alpha-Sn (space group Fd-3m) / DFT-r2SCAN / bulk modulus 43 GPa; vs lab value: bulk modulus 42.6 GPa (α (diamond cubic))
monoclinic calcium zinc tungsten oxide (CaZnW2O8) (space group P2) / PET-OMAD-S (machine-learned potential) / bulk modulus 114 GPa
rhombohedral magnesium zinc oxide (Mg4ZnO5) (space group R-3m) / SevenNet-0 (machine-learned potential) / bulk modulus 142 GPa
SrMgO2 (space group Pnma) / PET-OMat-S (machine-learned potential) / bulk modulus 99 GPa
WMo2N3 (space group P63/mmc) / PET-OMat-S (machine-learned potential) / bulk modulus 349 GPa
tetragonal Ta2Ag intermetallic (space group I4/mcm) / EAM (force field) / bulk modulus 209 GPa
TiTaNbC3 (space group Pm) / SevenNet-l3i5 (machine-learned potential) / bulk modulus 293 GPa
Hf2Ti2MoN5 (space group R3m) / SevenNet-0 (machine-learned potential) / bulk modulus 245 GPa
orthorhombic tantalum vanadium carbide (Ta6VC7) (space group Immm) / PET-OMAD-S (machine-learned potential) / bulk modulus 302 GPa
monoclinic Ge2 Hf1 Si2 Ti1 (space group C2) / PET-OMat-S (machine-learned potential) / bulk modulus 121 GPa
L12 TiAl3 (space group Pm-3m) / DFT-r2SCAN / bulk modulus 116 GPa; vs lab value: TiAl3 (I4/mmm): bulk modulus 97 GPa (ultrasonic pulse echo)
hexagonal Br3 Cu2 I1 (space group P-6m2) / SevenNet-0 (machine-learned potential) / bulk modulus 34 GPa